AgAuCl₆ in P312, #149, (0001) plane strained biaxially by +2.25% by HSE06 hybrid DFT -> lattice parameter along the a axis 6.389 Å, c-axis lattice parameter 5.807 Å, ρ 4.186 g/cm³, ⟨dNN⟩ 2.390 Å, d_min(Cl–first shell) 2.338 Å, longest Cl bond length in the first coordination shell 2.758 Å
CGa₂Mn₂Y₂ in C2/m, #12 by optB88-vdW -> mean density of states in a window of roughly ±0.2 eV centred on EF 0.833 states/eV per atom, spin polarization near the Fermi level -18.07 %
LaZn₂ in Imma, #74, (010) plane strained biaxially by -0.75% by DFT (PBEsol) -> lattice parameter along the a axis 4.570 Å, cell length b 7.573 Å, c-axis lattice parameter 7.228 Å, ρ 7.159 g/cm³, ⟨dNN⟩ 2.747 Å, d_min(Zn–first shell) 2.572 Å [expt.: LaZn2 (Imma): a = 4.677, b = 7.615, c = 7.749 Å (diffraction, on the paper's own axes)]
CdGeIn2O5 in P3m1 by TASK -> conduction-band effective mass 0.28 m0